First-principles data

With PET-OMAD-S (machine-learned potential), we obtain for B2NP (R3m) ((0001) in-plane biaxial strain of -1.6%) a V/N of 8 Å³/atom.

Experimentally, InN (P63mc) has a volume of 15.39 Å³/atom (diffraction). Calculations on wurtzite InN (P63mc) with WC yield a V/N of 15 Å³/atom.

Measurements on WS2 (P63/mmc) find a band gap of 1.3 eV (single crystal, p-type). Calculations on tungsten(IV) sulfide (P6_3/mmc) ((0001) in-plane biaxial strain of +1%) with GW (G0W0 from PBEsol) yield a calculated band gap of 1.3 eV.

Calculations on O8Si3Sn (Cmmm) with DFT (PBE) yield a V/N of 9 Å³/atom.

With DFT-LDA, we obtain for tritin tetranitride (I-43d) (remark: without LO-TO splitting) a highest Γ-point phonon frequency of 733 1/cm.

With DFT (PBEsol), we obtain for GaAlCO (P63mc) a formation enthalpy of -0.8 eV per atom.

Calculations on S2Se2SnV (P3m1) ((0001) in-plane biaxial strain of +0.8%) with DFT-LDA yield a magnetic moment per atom of 0.2 μB per atom.

Calculations on Mg2Cl3Br (P3m1) with GLLB-SC yield a harmonic mean of the directional hole effective masses of 0.959 mₑ.

With MACE-MPA-0 (machine-learned potential), we obtain for H2O3PRbTe (Cm) a Voigt–Reuss–Hill shear modulus of 8.59 GPa, an aggregate Young's modulus Y (VRH) of 22.23 GPa, a Poisson's ratio (Voigt–Reuss–Hill average) of 0.293, a longitudinal wave speed c_L in a polycrystal of 3.030 km/s, a v_t (polycrystal) of 1.639 km/s and a Debye temperature (elastic) of 203.8 K.

Calculations on a sheet of CaH4MgO4 with DFT (PBE) yield a separation of the outermost nuclei along the surface normal of 4.131 Å, an a-axis length of 3.382 Å, a unit-cell parameter b of 5.941 Å and a Mg-site bond length averaged over the 6 nearest neighbours of 2.156 Å.

Calculations on Cs2InTiH6 (cesium indium titanium hydride) (Fm-3m) with r2SCAN meta-GGA (remark: doubtful: it includes the strain energy of another functional's geometry) yield a formation enthalpy of -0.1 eV per atom.

With r2SCAN meta-GGA, we obtain for GeO8SiTi2 (Imm2) ((001) in-plane biaxial strain of -2%) a calculated band gap of 1.9 eV.

Calculations on As3Ga4InP2 (R3m) with PET-MAD-S 1.6 (machine-learned potential) (remark: without LO-TO splitting) yield a highest Γ-point phonon frequency of 367 1/cm.

Calculations on Ti4C2Ge (R3m) with rev-vdW-DF2 yield a V/N of 15 Å³/atom.

Calculations on a sheet of MnPTe3 (under an in-plane biaxial strain of -1.5%) with DFT-LDA yield a density of states within about 0.2 eV of the Fermi energy of 0.855 states/eV per atom, a spin polarization near E_F of -55.48 %, a highest spin moment of any atom of 1.579 μ_B and an average in-plane stress σ_2D (+ tensile, − compressive) of -1.339 N/m.

With SCAN, we obtain for AlInSb2 (aluminum indium antimonide) (P-4m2) a calculated band gap of 0.9 eV.

With r2SCAN meta-GGA, we obtain for calcite-type indium(III) borate (-4.5% biaxial strain in (10-10), no Poisson relaxation) a mean nearest-neighbor separation of 1.504 Å, a d_min(O–first shell) of 1.356 Å and a first-shell O bond distance (max.) of 1.361 Å.

In the lab, RuAl (Pm-3m) shows a shear modulus of 106 GPa (polycrystal, experimental column of Table 8), a Young's modulus of 271 GPa (polycrystal, experimental column of Table 8) and a Poisson's ratio of 0.28 (polycrystal, experimental column of Table 8). Calculations on CsCl-type ruthenium monoaluminide with SevenNet-l3i5 (machine-learned potential) yield a Voigt–Reuss–Hill shear modulus of 64.59 GPa, an aggregate Young's modulus Y (VRH) of 175.6 GPa, an elastic stiffness constant C11 of 329.3 GPa, an elastic stiffness constant C12 of 147.6 GPa, an elastic stiffness constant C44 of 51.27 GPa and a Poisson's ratio (Voigt–Reuss–Hill average) of 0.359.

When CoCrO4 (phase not stated) is measured, the density is 4 g/cm³ (298 K). With DFT (PBEsol), we obtain for cobaltous chromate (Pnma) an a-axis length of 9.865 Å, a unit-cell parameter b of 5.559 Å, a cell parameter along the c axis of 4.526 Å, a crystallographic density D_x of 4.681 g/cm^3, a mean nearest-neighbor separation of 1.707 Å and a d_min(Cr–first shell) of 1.640 Å.

Calculations on Mg5ZnTe6 (magnesium zinc telluride) (P31m) with r2SCAN meta-GGA yield a formation enthalpy of -1.0 eV per atom.

With r2SCAN meta-GGA, we obtain for Pb3Sn2ZnTe6 (lead tin zinc telluride) (P4mm) an a-axis length of 4.532 Å, a cell parameter along the c axis of 19.00 Å, a crystallographic density D_x of 7.188 g/cm^3 and a mean nearest-neighbor separation of 3.018 Å.

With DFT (PBEsol), we obtain for CaCd2P2 (calcium cadmium phosphide) (P-3m1) ((0001) in-plane biaxial strain of -1%) a harmonic mean of the directional hole effective masses of 0.180 mₑ, a strain-induced change in total energy of 2.315 meV/atom and an average in-plane normal stress (+ tensile, − compressive) of -1.540 GPa.

Measurements on KCrF3 (C2/m) find an ordered moment of 3.34 μB (for Cr, at 10 K, by neutron diffraction, on a polycrystal). Calculations on cubic perovskite potassium trifluorochromate(II) with WC yield a density of states within about 0.2 eV of the Fermi energy of 0.183 states/eV per atom, a spin polarization near E_F of 100 % and a highest spin moment of any atom of 3.176 μ_B.

Calculations on Ca3NAs (Pm-3m) with DFT-LDA yield an elastic stiffness constant C44 of 51.94 GPa, a Poisson's ratio (Voigt–Reuss–Hill average) of 0.177, a longitudinal wave speed c_L in a polycrystal of 6.609 km/s, a v_t (polycrystal) of 4.139 km/s and a Debye temperature (elastic) of 498.4 K.

When unstrained SiO2 (quartz, P3121) is measured, the band gap is 9.0 eV (approximate). With PBE0@PBE, we obtain for α-quartz silicon(IV) oxide (P3_221) (+1.6% biaxial strain in (0001), no Poisson relaxation) a calculated band gap of 8.2 eV.

Calculations on CdZnTe2 (P-4m2) with DFT (PBEsol) yield a calculated band gap of 0.9 eV.

Calculations on W2MoN3 (Amm2) (+3% biaxial strain in the (010) plane) with MACE-MPA-0 (machine-learned potential) yield a strain-induced change in total energy of 43.32 meV/atom and an average in-plane normal stress (+ tensile, − compressive) of 22.26 GPa.

With DFT (PBEsol), we obtain for Mg2Zn3O5 (Imm2) (+1.5% biaxial strain in the (010) plane) a CBM effective mass of 0.23 mₑ.

Calculations on Ga3AlO6 (gallium aluminum oxide) (R3) with DFT (PBEsol) yield a V/N of 10 Å³/atom.

Calculations on CNNbW (P4/mmm) (lattice parameters set to TiNbCN values) with DFT (PBEsol) (remark: doubtful) yield an average v_F of 6.239 10⁵ m/s.

Calculations on Mg3Zn2O5 (magnesium zinc oxide) (R-3m) ([0001] axis strained uniaxially by -3%) with DFT (PBEsol) yield a strain averaged over the two transverse directions of 0.711 %.

Calculations on cubic perovskite BaMoO3 (+3% biaxial strain in (110), no Poisson relaxation) with DFT (PBEsol) yield a density of states within about 0.2 eV of the Fermi energy of 0.403 states/eV per atom, a strain-induced change in total energy of 28.85 meV/atom and an average in-plane normal stress (+ tensile, − compressive) of 11.55 GPa.